Simulation summary

With DFT-r2SCAN, we obtain for Al4 Mg1 O8 Zn1 [R-3m, No. 166] a theoretical band gap of 5.26 eV.

Calculations on As32 Ge8 Ru1 Si7 Zn16 [P-4, No. 81] with r2SCANh yield a theoretical band gap of 1.17 eV.

Calculations on Al12 Cd1 O24 Sn5 [Pm, No. 6] with r2SCANh yield a theoretical band gap of 4.18 eV.

With DFT-HSE06, we obtain for Co1 Pa1 Sn1 [F-43m, No. 216] a theoretical band gap of 0.92 eV.

With DFT-HSE06, we obtain for CdCoS2 [R-3m] a theoretical band gap of 1.49 eV.

Calculations on Ca4 Cd5 F1 H1 O9 [P-3m1, No. 164] with HSE06+D3 yield a theoretical band gap of 2.22 eV.

Calculations on Ca1 Cd1 O14 Ta3 Tl3 [C2/c, No. 15] with DFT-PBEsol yield a theoretical band gap of 1.44 eV.

Calculations on Ge6 Sb1 Sc3 Te12 [P-1, No. 2] with DD-RSH-CAM with spin-orbit coupling yield a theoretical band gap of 0.83 eV.

Calculations on La2 O9 Ti3 [I23, No. 197] with DFT-HSE06 yield a theoretical band gap of 3.46 eV.

With r2SCAN+rVV10, we obtain for C54 La7 [P-31m, No. 162] a theoretical band gap of 0.00 eV.

With DFT-HSE06, we obtain for Ba3 S7 Zr2 [Cmcm, No. 63] a theoretical band gap of 1.53 eV. Experimentally, Ba3 S7 Zr2 (P42/mnm) has a band gap of 1.28 eV (single crystal, 295 K, photoluminescence peak).

With r2SCANh, we obtain for Cd1 O6 Pb1 Te1 [P312, No. 149] a theoretical band gap of 2.09 eV.

With DFT-HSE06, we obtain for Hf2 Lu1 N1 O4 [Cmcm, No. 63] a theoretical band gap of 5.20 eV.

With G0W0 with spin-orbit coupling, we obtain for Au1 Br12 Na3 Te2 [P-1, No. 2] a theoretical band gap of 3.24 eV.

With DFT-r2SCAN, we obtain for Ba1 O6 Pb1 Sc1 Ta1 [R3m, No. 160] a theoretical band gap of 3.77 eV.

Calculations on Si1 Ta1 V1 [P-62m, No. 189] with DFT-r2SCAN yield a theoretical band gap of 0.00 eV.